Calculated properties

DFT-LDA predicts that CsKGe2I6 in R3m has a computed E_gap of 0.69 eV.
PBEsol+D3 gives K₃BaSe₂Cl in P4/mmm, #123 a computed max. energy gap near EF of 1.162 eV and a computed HOMO-LUMO energy gap ΔEHL of 1.162 eV.
DFT (PBE) gives a neutral Ta vacancy (next to 4 C and 2 N) in TaNbCN in Pmm2 (32-atom cell) a density of states within about 0.4 eV of the Fermi energy of 0.475 states/eV per atom.
PBE+D3(BJ) predicts that diphosphorus triselenide in P2₁/c, #14 has a mean interlayer spacing ⟨d⟩ of 4.822 Å.
CHGNet 0.3.0 (machine-learned potential) gives the (010) surface of HfZrO4 in P21/m (5.4 Å film) a surface energy σ of 1.16 J/m².
HSE06@PBE predicts that WSTe in R3m has a computed lowest direct band-gap energy E_dir of 1.976 eV.
r2SCAN meta-GGA predicts that a neutral Ge vacancy (next to 1 Ge and 3 Sn) in SnGe3 in P63mc (32-atom cell, Sn-rich) (remark: doubtful: it includes the strain energy of another functional's geometry) has a formation energy of 1.75 eV.
DFT-LDA predicts that the (100) surface of Hg2ZnSeTe2 in Imm2 (6.6 Å film) has an IP of 5.26 eV.
DFT (PBEsol) predicts that Sr₃Mg₅AlSb₆ in P31m, #157 (intermediate pair configuration) (remark: doubtful) has a total spin magnetic moment of the cell of 0.423 μB, a largest single-site spin moment (m_max) of 0.015 μB and a defect–defect interaction energy (negative if attractive) of -0.094 eV.
DFT (PBEsol) gives rock-salt lithium chloride a volume of 16.5 A^3/atom. Experimentally, it has a volume of 17.00 Å³/atom (diffraction).
r2SCAN meta-GGA predicts that Au_Mg in PbMgSeTe in R3m, #160 (25% Au doping) has a unit cell dimension a of 4.250 Å, a unit-cell edge length c of 21.02 Å, a mean dopant–neighbour distance over the 6 closest atoms of 2.914 Å and an atomic volume change ΔΩ/Ω0 of -1.119 %.
r2SCAN meta-GGA predicts that B_N (site 1 of 2) in Ti₅C₂N₃ in C2/m, #12 (16.7% B doping) has a unit cell dimension a of 10.06 Å, a lattice constant b of 3.036 Å, a unit-cell edge length c of 7.440 Å, a mean dopant–neighbour distance over the 6 closest atoms of 2.169 Å and an atomic volume change ΔΩ/Ω0 of 1.761 %.
DFT (PBEsol) gives Ni_Ir in IrAl₃ in Pm3̄m, #221 (1 of 8 replaced) an energy of substitution of 1.01 eV.
GLLB-SC gives ordered Hg₀.₅Zn₀.₅S in P3m1, #156 a directional harmonic mean hole mass ⟨1/mh*⟩⁻¹ of 0.337 mₑ.
DFT (PBEsol) predicts that the (11-20) surface of Lu2Pt2BiSb in R3m (6.9 Å film) has a work function φ of 3.98 eV.
optB86b-vdW gives the (11-20) surface of InBP2 in R3m (5.4 Å film) (remark: doubtful: it includes the strain energy of another functional's geometry) a surface energy σ of 0.34 J/m².
PBE0 predicts that a (112̄0) slab of MgInAlO₄ in R3m, #160 (film 5.0 angstroms in thickness) has an IP of 6.96 eV.
SevenNet-l3i5 (machine-learned potential) predicts that neutral Ge_Si (4-fold site) in ordered Ge₀.₅Si₂.₅N₄ in R3̄m, #166 (28-atom supercell, referenced to the pure elements) has a formation energy of 2.18 eV.
DFT-LDA gives a two-dimensional crystal of W₂SSe₂Te in Cm, #8 (layer number N = 1) a computed E_gap of 1.43 eV.
DFT (PBE) predicts that ordered Sr₀.₅Ca₀.₅Br₂ in R3̄m, #166 has an effective mass of electrons of 0.31 mₑ.
HSE06@PBE predicts that the (0001) surface of alpha-quartz SiO2 in P3221 (5.5 Å film) has an electron affinity χ of 4.21 eV. In experiments on SiO2 (phase not stated), the electron affinity is 0.9 eV.
r2SCAN meta-GGA predicts that Ge_Al (next to 6 Al and 6 Ti) in Ti₂W₂AlC₃ in P3m1, #156 (25% Ge doping) has a unit cell dimension a of 3.055 Å, a unit-cell edge length c of 23.50 Å, a mean dopant–neighbour distance over the 12 closest atoms of 2.899 Å and an atomic volume change ΔΩ/Ω0 of -0.394 %.
r2SCAN meta-GGA gives the (100) surface of Ti2VMoN2 in Imm2 (6.0 Å film) a density of states within about 0.2 eV of the Fermi energy of 0.940 states/eV per atom.
DFT (PBEsol) predicts that a thin (110)-oriented layer of Ni₂ZnGa (around 8 Å in thickness) has a density of states within about 0.2 eV of the Fermi energy of 0.538 states/eV per atom.